* Lu2WRu6Sn3 in Immm, (010) surface: r2SCAN meta-GGA surface energy 1.65 J/m2
* tetragonal Co₄YSi₂(210) surface in No. 136: r2SCAN meta-GGA surface energy 1.94 J/m2
* rhombohedral BeMn₃Nb₂(0001) surface in No. 166, no spin: DFT (PBEsol) surface energy 3.21 J/m2
* cubic Cr₄ScCuS₈ in No. 216: r2SCAN meta-GGA bulk modulus 92 GPa
* Mn4C3N in P-6m2, double counting: fixed, bands: pbesol, kelvin: 600: PBEsol+DMFT at 600 K with a fixed double counting, paramagnetic paramagnet's gap by DMFT 0.0 eV, mass enhancement by DMFT 1.33, electronic heat capacity coefficient γ by DMFT, per formula unit 11.2 mJ/(mol K²), paramagnet's largest lasting local moment along one axis by DMFT 0.21 μB, largest instantaneous local moment along one axis by DMFT 1.88 μB
* TaCo3Ru4 in Im-3m: r2SCAN meta-GGA largest atomic moment 2.33 μB, magnetisation 1.21 T, size of the spin polarisation at Fermi level 41 %, lead of parallel spins over the best other order 62 meV per magnetic atom
* monoclinic In₆As₁₀O₂₃ in No. 8: HSE06 hybrid DFT theoretical least direct gap 2.49 eV, theoretical band gap with spin-orbit coupling 2.38 eV
* monoclinic VNb₂Te₄ in No. 11, double counting: fixed, bands: r2scan, kelvin: 600: r2SCAN+DMFT at 600 K with a fixed double counting magnetic ions' share of the states at the poorer edge of the gap by DMFT, taken as 0 if there is no gap or a wide band sets it 0.00 %
* monoclinic AuBaF₆ in No. 12: HSE06 hybrid DFT theoretical least direct gap 2.62 eV
* orthorhombic Al₂RuSi in No. 51: r2SCAN meta-GGA energy of formation -0.42 eV/atom
* YNiHfN3 in C2/m: r2SCAN meta-GGA volume 12.3 Å³/atom
* SiO2 in Ia-3d: HSE06 hybrid DFT theoretical least direct gap 7.60 eV, density 2.30 g/cm³, energy above competing phases 12 meV/atom; vs experiment: SiO2 (P42/mnm): optical gap = 8.75 eV (single crystal, 290 K, optical absorption threshold); SiO2 (phase not stated): density = 2.65 g/cm³ (crystalline)